Simulation summary

- monoclinic MgTiO3 (C2/m): DFT (PBEsol) polycrystalline transverse sound velocity 4.028 km/s, elastic Debye temperature θD 593.6 K; vs experiment: MgTiO3 (R-3): Debye temperature 687 K (from elastic constants, from the density and sound velocities measured by Liebermann); MgTiO3 (ilmenite structure, R-3): transverse speed of sound 4.49 km/s (polycrystal)
- TaW2Ti (Imm2): DFT (PBEsol) polycrystalline transverse sound velocity 2.307 km/s, elastic Debye temperature θD 305.1 K
- monoclinic La6Ge2SeS3 (C2): PET-OMAD-S (machine-learned potential) polycrystalline transverse sound velocity 1.842 km/s, elastic Debye temperature θD 206.2 K
- orthorhombic In4N2AsSb (Pmm2): HSE06 hybrid DFT polycrystalline transverse sound velocity 2.152 km/s, elastic Debye temperature θD 255.0 K
- cubic Mg4SeO3 (Pm-3m): DFT (PBEsol) polycrystalline transverse sound velocity 4.601 km/s, elastic Debye temperature θD 651.6 K
- monoclinic Cd2Hg3SSeTe3 (Cm): Stillinger-Weber (force field) polycrystalline transverse sound velocity 1.656 km/s, elastic Debye temperature θD 176.5 K
- orthorhombic LuNbO4 (Cmc21): DFT (PBEsol) polycrystalline transverse sound velocity 2.921 km/s, elastic Debye temperature θD 411.5 K
- orthorhombic CdHg2Te3 (Cmc21): DFT (PBEsol) polycrystalline transverse sound velocity 1.368 km/s, elastic Debye temperature θD 140.8 K
- Ba4Mg3ZnAl2 (Cm): PET-OMat-S (machine-learned potential) polycrystalline transverse sound velocity 1.693 km/s, elastic Debye temperature θD 172.8 K
- monoclinic ZnCdHgSe2Te (Cm): MACE-MPA-0 (machine-learned potential) polycrystalline transverse sound velocity 1.585 km/s, elastic Debye temperature θD 170.3 K
- Al3PAs2 (P63mc): DFT (PBEsol) polycrystalline transverse sound velocity 3.492 km/s, elastic Debye temperature θD 412.9 K
- cubic IrPt3Sn8 (Pm-3m): MACE-MPA-0 (machine-learned potential) polycrystalline transverse sound velocity 1.613 km/s, elastic Debye temperature θD 190.1 K
- rhombohedral NaCaCdInBr6 (R3): DFT (PBEsol) polycrystalline transverse sound velocity 1.334 km/s, elastic Debye temperature θD 142.3 K
- orthorhombic Ra4TeSeF4 (Cmmm): DFT (PBEsol) polycrystalline transverse sound velocity 1.594 km/s, elastic Debye temperature θD 177.0 K
- orthorhombic Ba2SrCaSe4 (Cmmm): PET-OMat-S+D3(BJ) (machine-learned potential) polycrystalline transverse sound velocity 2.359 km/s, elastic Debye temperature θD 244.8 K
- tetragonal In4SnGeS2 (I-4): DFT (PBEsol) polycrystalline transverse sound velocity 1.881 km/s, elastic Debye temperature θD 204.3 K